Computed values

Q: What does DFT (PBEsol) give for AlB2-type lutetium diboride (P6/mmm, hexagonal)?
A: The cell volume per atom is 10.9 A^3/atom.
Experimentally, it has a volume of 11.26 Å³/atom (diffraction).

Task: estimate the HSE06 hybrid DFT result for SrCaMgH6 (P3m1) (1 + 1 superlattice).
Answer: calculated band gap Eg 3.34 eV

Task: estimate the HSE03 result for MgNbCo2 (Fm-3m, cubic).
Answer: calculated band gap Eg 0.00 eV

Task: estimate the DFT (PBEsol) result for ThSi2-type yttrium disilicide (I4_1/amd, tetragonal).
Answer: formation energy per atom -0.63 eV per atom

Task: estimate the MACE-MPA-0 (machine-learned potential) result for SrPbH2O2ClBr (P3m1, trigonal) ((2+2) SL).
Answer: cell volume per atom 20.3 A^3/atom

Q: What does optPBE-vdW give for Ni6MnBi (R-3m, rhombohedral) ((2+2) SL) (remark: doubtful: it includes the strain energy of another functional's geometry)?
A: The formation energy per atom is 0.08 eV per atom.

Task: estimate the PET-OMAD-S (machine-learned potential) result for Ta2Pd5Ir5 (P2/m, monoclinic) ((1+1) SL).
Answer: polycrystalline shear modulus in the Voigt-Reuss-Hill approximation 130.9 GPa, E_VRH 337.0 GPa, Voigt-Reuss-Hill Poisson ratio ν_VRH 0.287, polycrystalline longitudinal sound velocity 5.001 km/s, polycrystalline shear wave velocity 2.733 km/s and Debye temperature from elastic constants 370.9 K

Task: estimate the DFT (PBEsol) result for Zr4MnFeZn2 (P4/mmm, tetragonal) ((1+1) SL).
Answer: average DOS within approximately ±0.4 eV of the Fermi level 0.759 states/eV per atom

Task: estimate the DFT-LDA result for CuRuAl2 (P4/mmm) (2 + 2 superlattice).
Answer: average DOS within approximately ±0.4 eV of the Fermi level 0.394 states/eV per atom

Task: estimate the DFT (PBEsol) result for MnIr2Co (P4/mmm, tetragonal).
Answer: average DOS within approximately ±0.4 eV of the Fermi level 1.085 states/eV per atom, spin polarization P close to the Fermi level 41.64 %, highest spin moment of any atom 2.408 μB, orbital part of the moment on the most strongly magnetic element 0.050 μB, polycrystalline shear modulus in the Voigt-Reuss-Hill approximation 192.8 GPa and E_VRH 476.4 GPa

Task: estimate the SevenNet-0 (machine-learned potential) result for SbRh3 (Pm-3m).
Answer: cell volume per atom 15.6 A^3/atom

Task: estimate the MS-B86bl result for an ultrathin sheet of boron monoselenide (BSe) (2L, θ = 180°, Se-over-hollow registry).
Answer: E_vac − E_CBM 2.75 eV

Task: estimate the HISS result for In4SeS (R-3m, rhombohedral) ((2+2) SL).
Answer: average DOS within approximately ±0.4 eV of the Fermi level 0.274 states/eV per atom

Task: estimate the HSE06 hybrid DFT result for SiGe (P2_1, monoclinic) ((4+4) SL).
Answer: calculated band gap Eg 1.46 eV
Measurements on Si0.5Ge0.5 (alloy, amorphous) find an optical gap of 1.43 eV (film, hydrogenated a-Si,Ge:H, about 50 at.% Ge, magnetron sputtered, Tauc plot).

Task: estimate the PET-OMat-S+D3(BJ) (machine-learned potential) result for RbAlAs (C2/m).
Answer: Debye temperature from elastic constants 246.4 K

Q: What does SevenNet-0 (machine-learned potential) give for Zr8TeSe2S (P2/m, monoclinic) ((2+2) SL)?
A: The cell volume per atom is 22.2 A^3/atom.

Task: estimate the BEEF-vdW result for HfTi2N (Cmc2_1, orthorhombic).
Answer: cell volume per atom 15.0 A^3/atom

Task: estimate the DFT (PBEsol) result for ZnRuPt3 (P2/c) (2 + 2 superlattice).
Answer: formation energy per atom -0.06 eV per atom

Task: estimate the r2SCAN meta-GGA result for Li2MnBr2Cl2 (Pmm2) (2 + 2 superlattice).
Answer: formation energy per atom -1.75 eV per atom

Task: estimate the vdW-DF2 result for Ni2Ga2Al (P-3m1, trigonal) (remark: doubtful: it includes the strain energy of another functional's geometry).
Answer: formation energy per atom -0.26 eV per atom

Q: What does optB86b-vdW give for V5Cr (Cmmm, orthorhombic)?
A: The average DOS within approximately ±0.4 eV of the Fermi level is 1.399 states/eV per atom.

Task: estimate the r2SCAN meta-GGA result for disodium metasilicate (Na2SiO3) (Cmc2_1, orthorhombic).
Answer: formation energy per atom -2.60 eV per atom
As measured, it has a formation enthalpy of -1520 kJ/mol (298 K).

Q: What does r2SCAN meta-GGA give for Ba2LiCuAs2 (C2/m, monoclinic) ((1+1) SL)?
A: The hole effective mass (harmonic mean over directions) is 0.427 mₑ.

Task: estimate the DFT (PBEsol) result for delafossite CuCoO2.
Answer: cell volume per atom 9.7 A^3/atom
In experiments on CuCoO2 (R-3m), the volume is 10.05 Å³/atom (diffraction).

Task: estimate the MACE-MPA-0 (machine-learned potential) result for Rh6FeIr (P-6m2, hexagonal) ((1+1) SL).
Answer: Debye temperature from elastic constants 426.3 K

Task: estimate the r2SCAN meta-GGA result for CuPdSn (I4/mmm, tetragonal).
Answer: formation energy per atom -0.24 eV per atom

Task: estimate the r2SCAN meta-GGA result for AuIn2 (I4/mcm, tetragonal).
Answer: cell volume per atom 22.3 A^3/atom
In experiments on AuIn2 (Fm-3m), the volume is 22.91 Å³/atom (diffraction).

Task: estimate the PET-OMat-S (machine-learned potential) result for CrMoGe2O4 (R-3m, rhombohedral) ((1+1) SL) (remark: doubtful: it relaxed to a cell whose proportions differ from the given one's by over 8%).
Answer: cell volume per atom 13.6 A^3/atom

Q: What does HSE06 hybrid DFT give for LiCuAl2Se2S2 (C2, monoclinic) ((1+1) SL)?
A: The formation energy per atom is -1.10 eV per atom.

Q: What does rev-vdW-DF2 give for HfTiZr2S2Se6 (Pm, monoclinic) ((1+1) SL)?
A: The E_onset (α = 10 μm⁻¹) is 1.125 eV, the optical reflectivity at a wavelength of 589 nm is 47.69 %, the index of refraction at 589 nm is 2.928, the extinction coefficient k at 589 nm is 2.638, the index of refraction at 193 nm is 1.602 and the extinction coefficient k at 193 nm is 1.793.

Q: What does MACE-MPA-0 (machine-learned potential) give for Pt2Rh2CuAl3 (Pmm2) (2 + 2 superlattice)?
A: The formation energy per atom is -0.85 eV per atom.

Q: What does SCAN give for BaAg2Sb2 (I4/mmm, tetragonal) (remark: doubtful: it includes the strain energy of another functional's geometry)?
A: The formation energy per atom is -0.55 eV per atom.